Computed values

CdAg₂GeS₄ [I4̄2m] / HSE06 / computed VBM–CBM gap 1.71 eV; vs experimental value: CdAg2GeS4 (Pna21): band gap 2.32 eV (UV/vis/NIR diffuse reflectance)
PbSnIn₇ [P312] / r2SCAN / computed VBM–CBM gap 0.00 eV
Cd₃LiTlO₄ [Cm] / M06-HF / computed VBM–CBM gap 8.51 eV
Al2Ga3N3O3 [Pmm2] / r²SCAN50 / computed VBM–CBM gap 7.33 eV
Na3ScCl6 [R-3] / PBEsol+SOC / computed VBM–CBM gap 4.03 eV
LiScS₂ [R3m] / DD-PBE0+SOC / computed VBM–CBM gap 2.94 eV
Sn₂ReTiS₈ [C2/m] / HSEsol+SOC / computed VBM–CBM gap 0.00 eV
Pt₄Mo [I4/m], under biaxial strain of +0.5% in the (001) plane / mBEEF / computed VBM–CBM gap 0.00 eV
SiGe₇ [P4̄m2], uniaxial [110] strain of -3%, laterally clamped / HSE06 / computed VBM–CBM gap 0.68 eV
Zn₃Mg₂S₄Se [I4̄m2] / PBE0 / computed VBM–CBM gap 4.16 eV
InNaF₂Cl₂ [P4/mmm] / PBEsol+D3 / computed VBM–CBM gap 2.92 eV
NaKTeBr₆ [P312] / HSE06 / computed VBM–CBM gap 3.29 eV
NiPt₂Hf [I4/mmm] / TPSS / computed VBM–CBM gap 0.00 eV
rutile-type zirconia [P4₂/mnm], pressurized to 6 GPa / HSEsol / computed VBM–CBM gap 5.31 eV; vs experimental value: ZrO2 (phase not stated) at ambient pressure: band gap 5.8 eV
ZnNiRuY₂ [Imm2], (001)-plane biaxial strain: +2%, cell clamped out of plane / mBEEF / computed VBM–CBM gap 0.00 eV
InBSb₂ [P4̄m2] / HSE12s / computed VBM–CBM gap 0.00 eV
Hg4Si3GeTe4 [P3m1] / HSE06 / computed VBM–CBM gap 0.00 eV
SnPbGeCSi8 [P1] / LAK (remark: doubtful: so small a gap may close between the k-points) / computed VBM–CBM gap 0.07 eV
GeSiC₂ [P4̄m2], (001)-plane biaxial strain: +2.4%, cell clamped out of plane / r2SCAN / computed VBM–CBM gap 1.95 eV
Ni₂HfSi₂ [I4/mmm], uniaxial [001] strain of +2%, laterally clamped / HSE06 / computed VBM–CBM gap 0.00 eV
Ba3Sr [P4/mmm] / HSE06 / computed VBM–CBM gap 0.00 eV
RuPdF₆ [R3̄] / PBEsol / computed VBM–CBM gap 0.00 eV
thortveitite-type yttrium disilicate, under biaxial strain of +2% in the (001) plane / PBEsol / computed VBM–CBM gap 4.60 eV
TiSi₄C₅ [I4̄], (001)-plane biaxial strain: +3.6%, cell clamped out of plane / GFN1-xTB (tight binding) / computed VBM–CBM gap 1.07 eV
PtRhRuMo [Pmmm] / LDA (VWN) / computed VBM–CBM gap 0.00 eV
rutile magnesium fluoride [P4₂/mnm], starting from orthorhombic Pnnm / evGW0@r²SCAN / computed VBM–CBM gap 12.38 eV; vs experimental value: band gap 12.4 eV (reflectance)
CaBaAsBr [R3̄m] / DSH / computed VBM–CBM gap 3.37 eV
B3 zinc oxide, uniaxial [001] strain of +4.5%, laterally clamped / HSE06 / computed VBM–CBM gap 2.08 eV; vs experimental value: unstrained ZnO (zinc blende, F-43m): band gap 3.27 eV
BiMgO₃ [R3̄], under biaxial strain of -1% in the (101̄0) plane / r²SCAN+D4 / computed VBM–CBM gap 1.30 eV
SnNi₂Gd₂ [Immm] / HSE06 / computed VBM–CBM gap 0.00 eV
As₃AlN₄ [R3m] / HSE06 / computed VBM–CBM gap 0.78 eV
silicon ditelluride [Ibam] / HSE12s / computed VBM–CBM gap 0.75 eV